First-principles data

| Compound | Space group | System | Functional | Result | lab value |
|---|---|---|---|---|---|
| Re3B | C2/m | no spin | r2SCAN | volume per atom 12.3 Å^3/atom | Re3B (Cmcm): volume 12.21 Å³/atom (diffraction) |
| AlZr4C2 | Cmcm | dilute solid solution of boron | r2SCAN | enthalpy of solution of B substituting for C -0.88 eV; C-site substitutional solution enthalpy of B at solute saturation 0.61 eV; ΔV per B-for-C substitution 4.1 Å³ | - |
| La16Ga16O47S | Imm2 | - | HSE06 | calculated Eg (with SOC) 4.67 eV; mass per unit volume 7.16 g/cm3; ΔE vs. competing phases 49 meV/atom | - |
| Al2Ca5Si2N8 | Pbcn | - | r2SCAN | mass per unit volume 3.21 g/cm3; ΔE vs. competing phases -12 meV/atom; crystal binding energy relative to isolated atoms 5.26 eV/atom | - |
| (02-21) Co3Mn4 surface | R-3 | - | r2SCAN | WF 4.03 eV | - |
| As16S17 | P1 | - | DD-r2SCANH with spin-orbit coupling | calculated bandgap energy 2.99 eV | - |
| (112) Pd2Zr surface | I4/mmm | - | r2SCAN | E_surf 1.72 J/m² | - |
| Al2GeSe | P-4m2 | - | r2SCAN+rVV10 | shear elastic modulus 37 GPa; Young's modulus of elasticity 93 GPa | - |